Simulation summary

We ran PBEsol on titanium monoselenide (P-6m2, hexagonal) (remark: without LO-TO splitting) and found that its highest optical phonon frequency at Γ is 293 1/cm.
When Cd5SeTe4 (I-4m2, tetragonal) is calculated with r2SCAN (remark: without LO-TO splitting), the highest optical phonon frequency at Γ is 171 1/cm.
When AgCu3Cl4 (I-42m, tetragonal) ((001) biaxial strain, ε = +0.8%) is calculated with GFN1-xTB (tight binding) (remark: without LO-TO splitting), the highest optical phonon frequency at Γ is 250 1/cm.
We ran HSE06+D3 on trigonal selenium ((10-10) biaxial strain, ε = -0.75%) (remark: without LO-TO splitting) and found that its highest optical phonon frequency at Γ is 266 1/cm. In experiments on unstrained Se (chain-structured selenium, P3121), the highest zone-centre phonon is 236 cm⁻¹ (powder, Raman spectroscopy).